## VGa₃ (space group I4/mmm)
r²SCAN results
N(E) within ~0.2 eV of E_F: 0.192 states/eV per atom
⟨v_F⟩: 2.240 10⁵ m/s

## zinc-blende beryllium telluride, -1.5% [110] uniaxial strain
CAM-B3LYP results
atomic volume: 22.2 A^3/atom

## CaCuNiGa₂ (space group I4̄m2)
HSE results
calculated electronic band gap: 0.00 eV

## silver aluminum disulfide (space group R3̄m)
GGA-PBEsol results
atomic volume: 19.3 A^3/atom
measured: AgAlS2 (P3m1): volume 18.14 Å³/atom (diffraction)

## AuRhCu₂ (space group P4/mmm)
LAK results
atomic volume: 14.5 A^3/atom

## Na₂MgSnSe₄ (space group I4̄), P = 1 GPa
r²SCAN results
ΔV/V: -5.428 %

## Cr₂Rh (space group Fd3̄m)
HSE results
Poisson's ratio (Voigt–Reuss–Hill average): 0.287
longitudinal sound speed in the polycrystalline material: 7.032 km s⁻¹
v_t (polycrystal): 3.845 km s⁻¹
Debye temperature from elastic constants: 558.8 K

## MgSnF6 (space group Fm-3m), at 4 GPa
r²SCAN results
atomic volume: 14.6 A^3/atom

## Al₈NP₇ (space group P4̄m2), P = 6 GPa
r²SCAN results
remark: without LO-TO splitting
highest Γ-point phonon frequency: 593 cm-1

## Ba₂SrZn (space group P4mm)
GGA-PBEsol results
bulk elastic modulus: 14 GPa

## KNaLi2Be4Sb3P (space group Cm)
r²SCAN results
conduction-band effective mass: 0.46 m_e

## aluminum nitride (space group R3m), P = 5 GPa
r2SCAN0 results
calculated direct band gap: 6.977 eV
measured: AlN (F-43m): smallest direct gap 5.93 eV (film, spectroscopic ellipsometry)

## Rb3NaCuI5 (space group Imm2)
AM05 results
atomic volume: 40.1 A^3/atom

## KMg₄SbBi₂ (space group P4/mmm), +0.8% [001] uniaxial strain
LAK results
atomic volume: 32.5 A^3/atom

## Nb₃Ni (space group Pm3̄n), at the lattice parameters of Nb₃Pt
GGA-PBEsol results
N(E) within ~0.2 eV of E_F: 1.191 states/eV per atom
largest on-site spin moment: 0.000 Bohr magnetons

## CaMgPt₂O₆ (space group R3)
GGA-PBEsol results
remark: without LO-TO splitting
highest Γ-point phonon frequency: 611 cm-1